DFT results

With HSEsol, we obtain for BaCdIn3 in I4mm a volume per atom of 28.3 Å³ per atom.

With PBEsol, we obtain for chalcopyrite BeGeN2 (biaxial ε∥ = +2.4%, (001) plane) a volume per atom of 9.4 Å³ per atom.

With SCAN+rVV10, we obtain for zinc-blende GaN in F-43m a volume per atom of 11.3 Å³ per atom. When GaN (P63mc) is measured, the volume is 11.52 Å³/atom (diffraction).

Calculations on ordered Rb1.25K0.75S in Pm with optB88-vdW yield a volume per atom of 33.4 Å³ per atom.

With SevenNet-l3i5+D3(BJ) (machine-learned potential), we obtain for CaMg5P4 in P-3m1 a volume per atom of 19.8 Å³ per atom.

Calculations on MoV4 in P-1 with SG4 yield a volume per atom of 13.5 Å³ per atom.

With rVV10, we obtain for Bi2Se5 in C2/m a volume per atom of 29.9 Å³ per atom.

Calculations on VPd3 in Pm-3m (under uniaxial strain of +0.75% in the [111] direction) with r2SCAN (remark: not the ground state) yield a volume per atom of 14.6 Å³ per atom. As measured, unstrained VPd3 (I4/mmm) has a volume of 14.34 Å³/atom (diffraction).

Calculations on Pt6SnPb5 in R32 with PBEsol yield a volume per atom of 21.6 Å³ per atom.

With r²SCAN+SOC, we obtain for Pt4AlGa3Ge4 in P-43m a volume per atom of 17.6 Å³ per atom.

With r²SCAN+rVV10, we obtain for Na3HCl2 in P-3m1 a volume per atom of 19.1 Å³ per atom.

Calculations on TaWCo4 in Cmmm with r2SCAN (remark: doubtful: it relaxed to a cell whose proportions differ from the given one's by over 8%) yield a volume per atom of 12.9 Å³ per atom.

Calculations on ordered CsNa0.75Li0.25Se in I-42m with r2SCAN yield a volume per atom of 32.6 Å³ per atom.

Calculations on HfZr2Au in P4/mmm with PBEsol yield a volume per atom of 20.6 Å³ per atom.

Calculations on RuAgZn2 in P4/mmm with MACE-MPA-0 (machine-learned potential) yield a volume per atom of 14.7 Å³ per atom.

With SevenNet-l3i5 (machine-learned potential), we obtain for Mg6La4LiAg in Fmm2 a volume per atom of 27.6 Å³ per atom.

With LDA, we obtain for ZnHOF in Pmn21 a volume per atom of 8.6 Å³ per atom. Experimentally, ZnHOF (Pnma) has a volume of 9.38 Å³/atom (diffraction).

With HISS, we obtain for MgRu2Ge2 in I4/mmm a volume per atom of 16.6 Å³ per atom.

Calculations on Ag2FeBr4 in Cmmm with HSE06 yield a volume per atom of 27.3 Å³ per atom.

With PBEsol, we obtain for HfAuIn in Cmcm a volume per atom of 21.0 Å³ per atom.

Calculations on CdB2 in P6/mmm with BEEF-vdW (remark: doubtful: it relaxed to a cell whose proportions differ from the given one's by over 8%) yield a volume per atom of 11.6 Å³ per atom.

With PET-MAD-S 1.6+D3(BJ) (machine-learned potential), we obtain for ordered W0.75Mo0.25S0.75Se1.25 in P3m1 (at 1.5 gigapascals) a volume per atom of 19.0 Å³ per atom.

With SevenNet-0 (machine-learned potential), we obtain for KTiF5 in Immm a volume per atom of 18.6 Å³ per atom.

Calculations on Mg2OS in Pmmn (biaxial ε∥ = -0.8%, (001) plane) with PBEsol yield a volume per atom of 13.6 Å³ per atom.

With r²SCAN+D3(BJ), we obtain for Hf2Zr2C in P-3m1 a volume per atom of 18.9 Å³ per atom.

With PBEsol, we obtain for ordered Ga0.25Al0.75P0.75Sb0.25 in Pmm2 a volume per atom of 22.3 Å³ per atom.

With PBEsol, we obtain for MgScCoNi3 in R3m a volume per atom of 12.8 Å³ per atom.

Calculations on ordered SrSi0.5Ge0.5O3 in Fm-3m with r2SCAN yield a volume per atom of 10.4 Å³ per atom.

With HSE06, we obtain for Ga2Al3As5 in I-4m2 a volume per atom of 22.9 Å³ per atom.

With r2SCAN, we obtain for ordered Cd0.5Zn0.5Se0.5Te0.5 in I212121 a volume per atom of 28.6 Å³ per atom.

Calculations on Cd3HgSb4As4 in R3m with HISS yield a volume per atom of 25.4 Å³ per atom.

Calculations on TaV2Pd9 in P-3m1 with r2SCAN yield a volume per atom of 14.9 Å³ per atom.